formula	space group	case	experiment	method	remark	result
δ-SnAu	-	ε_biax = +0.8% in the (11-20) plane	unstrained SnAu (P63/mmc): volume 22.35 Å³/atom (diffraction)	DFT-PBEsol	-	average volume per atom 22.6 Å³ per atom
stishovite (silica)	P4_2/mnm	-	a = 4.179, c = 2.665 Å (stishovite, 298 K, X-ray diffraction), density 4.289 g/cm³ (stishovite)	DFT-PBEsol	-	a-axis lattice constant 4.186 Å; cell parameter along the c axis 2.675 Å; theoretical density 4.257 g/cc; mean nearest-neighbour (NN) spacing 1.763 Å; minimum pair distance r_min around Si sites 1.763 Å
trigonal Mg3Sb2 (magnesium antimonide)	P-3m1	ε_biax = +1.5% in the (0001) plane	-	DFT-PBEsol	-	minimum optical phonon frequency ω_min at the Γ point (imaginary modes negative) 71.41 cm⁻¹
2H-AgCoO2	P63/mmc	-	-	DFT-PBE	-	computed energy gap 0.46 eV
trigonal AlYScN3	P3m1	-	-	DFT-r2SCAN	-	bulk modulus B0 205 GPa
tetragonal TaZrCN	P4/mmm	-	-	DFT-PBEsol	without LO-TO splitting	highest optical phonon frequency at Γ 622 cm⁻¹
rhombohedral ZrSiC2	R3m	-	-	MACE-MPA-0 (machine-learned potential)	-	minimum optical phonon frequency ω_min at the Γ point (imaginary modes negative) 38.55 cm⁻¹
TiNbC2	P4/mmm	-	-	DFT-PBE	-	density of states within about 0.2 eV of the Fermi energy 0.331 states/eV per atom; ⟨vF⟩ 6.238 10⁵ m/s
beta-sodium azide	-	at a pressure of 3 GPa	-	DFT-PBEsol	without LO-TO splitting	highest optical phonon frequency at Γ 2294 cm⁻¹
tetragonal Li2SiN2	I4/mmm	-	-	GW (G0W0@PBE)	-	computed energy gap 2.22 eV
trigonal HgCdSSe	P3m1	-	-	DFT-PBEsol	without LO-TO splitting	highest optical phonon frequency at Γ 250 cm⁻¹
CsCl-type ScMg	-	-	-	DFT-r2SCAN	-	ΔHf -0.06 eV per atom